Computed values

formula & space group & system & method & volume per atom [Å^3/atom] & observed \\
\hline
V$_4$CN$_3$ & #156 & -0.75% uniaxial deformation along [11-20] & r2SCAN & 10.8 & - \\
ordered Ga$_{0.25}$Sc$_{0.75}$N & #215 & - & PBE & 13.9 & - \\
Ga3P2As & Cm & Cm order & PBEsol & 20.9 & - \\
SnGe & C2/m & - & GFN1-xTB (tight binding) & 19.8 & - \\
thorium dodecaboride & #225 & - & r2SCAN+SOC & 8.4 & - \\
PbHg$_4$SiP$_4$ & #38 & P = 1 GPa & PBEsol & 22.5 & - \\
L10 AuCu & P4/mmm & +1% biaxial strain in the (001) plane & r2SCAN & 14.6 & unstrained AuCu (P4/mmm): volume 14.39 Å³/atom (diffraction) \\
CuLiFBr & #160 & - & PBE & 18.2 & - \\
Cd5ZnSSe5 & Pm & - & SevenNet-l3i5 (machine-learned potential) & 28.1 & - \\
WNbO$_4$ & #65 & under biaxial strain of +1.2% in the (001) plane & PET-MAD-S 1.6 (machine-learned potential) & 11.5 & - \\
NbTaK$_2$O$_6$ & #6 & under biaxial strain of -2.25% in the (001) plane & r2SCAN & 12.7 & - \\
AlGaCu$_2$Te$_4$ & #82 & - & MACE-MPA-0+D3(BJ) (machine-learned potential) & 27.1 & - \\
Ti$_2$TaZrSi$_4$ & #47 & - & PBEsol & 15.4 & - \\
FeB-type titanium monosilicide & #62 & +1% uniaxial deformation along [010] & PBE+rVV10L & 14.9 & - \\
IrPd$_5$GeSi$_2$ & #38 & under biaxial strain of +1.5% in the (010) plane & r2SCAN & 14.9 & - \\
Sn$_3$Ag$_{12}$Sb & #25 & +0.8% uniaxial deformation along [001] & PET-OMat-S (machine-learned potential) & 19.6 & - \\